Computed values

Compound & Symmetry & Case & Method & Remark & Result & experiment \\
\hline
cubic HfCo$_{3}$ & Pm$\bar{3}$m, no. 221 & - & DFT (LDA) & - & near-Fermi-level density of states (DOS, window half-width ≈ 0.2 eV) 1.454 states/eV per atom; mean Fermi speed 2.437 10⁵ m/s; spin polarisation near the Fermi level -19.41 %; maximum spin magnetic moment on a single atom 0.225 μ_B & - \\
cubic thoria & - & -0.75% [111] uniaxial strain & DFT-HSE06 & - & theoretical direct band gap 6.255 eV & unstrained ThO2 (Fm-3m): band gap 5.75 eV \\
rhombohedral ZrSn$_{2}$N$_{4}$ & R3m, no. 160 & - & DFT-PBEsol & doubtful & direction-averaged optical dielectric constant 8.500; directionally averaged lattice thermal conductivity κ$_{L}$ at 300 K 17.08 W/m-K; lattice thermal conductivity κ$_{⊥}$ (normal to c) at 300 K 17.17 W/m-K; c-axis component of the lattice thermal conductivity tensor at 300 K 16.89 W/m-K; isotopically pure lattice thermal conductivity κ$_{pure}$ at 300 K, averaged over x, y and z 17.45 W/m-K; n$_{avg}$ (long-wavelength limit, mean over directions) 2.915 & - \\
Zr2RuSi2 & Immm & +1% uniaxial strain along [001], other dimensions held & DFT-PBEsol & - & lowest optical-branch frequency at the BZ center (negative for an imaginary mode) 144.3 cm^-1 & - \\
cubic Ni$_{3}$Sb & Pm$\bar{3}$m, no. 221 & - & PBEsol+DMFT & - & largest screened d-shell local moment in the paramagnetic phase 0.093 μ_B; maximum short-time (τ = 0) d-shell moment 0.982 μ_B; quasiparticle mass enhancement 1.485 & - \\
C54-titanium disilicide & - & - & r2SCAN+rVV10 & - & average volume per atom 13.9 Å3/atom & volume 14.14 Å³/atom (diffraction) \\
orthorhombic MgZn$_{3}$Se$_{3}$Te & Amm2, no. 38 & -1.5% (001) biaxial strain & DFT-PBEsol & without LO-TO splitting & highest optical phonon frequency at Γ 293 cm^-1 & - \\
IrRhHgGa & F-43m & - & DFT-r2SCAN & - & density 15.27 g/cm³; mean nearest-neighbour (NN) spacing 2.713 Å; unit-cell parameter a 6.266 Å; Hg-site bond length averaged over the 8 nearest neighbours 2.713 Å & - \\
trigonal SnGePb$_{4}$ & P3m1, no. 156 & - & DFT-r2SCAN & - & lowest optical-branch frequency at the BZ center (negative for an imaginary mode) 13.64 cm^-1 & - \\
tetragonal Ir$_{2}$ZnAl & P4/mmm, no. 123 & - & DFT-r2SCAN & - & average volume per atom 13.4 Å3/atom & - \\
rhombohedral Zn$_{5}$S$_{2}$Se$_{2}$Te & R3m, no. 160 & - & HSE12+SOC & - & theoretical direct band gap 1.218 eV; hole conductivity effective mass (directional harmonic mean) 0.296 m_e & - \\
trigonal Ni$_{8}$LiCu$_{3}$ & P$\bar{3}$m1, no. 164 & - & r2SCAN+rVV10 & - & near-Fermi-level density of states (DOS, window half-width ≈ 0.4 eV) 0.912 states/eV per atom; spin polarisation near the Fermi level -65.26 %; maximum spin magnetic moment on a single atom 0.675 μ_B; mixing enthalpy with respect to P$\bar{3}$m1 Ni$_{2}$Cu and P$\bar{3}$m1 Ni$_{2}$Li -15.95 meV/atom & - \\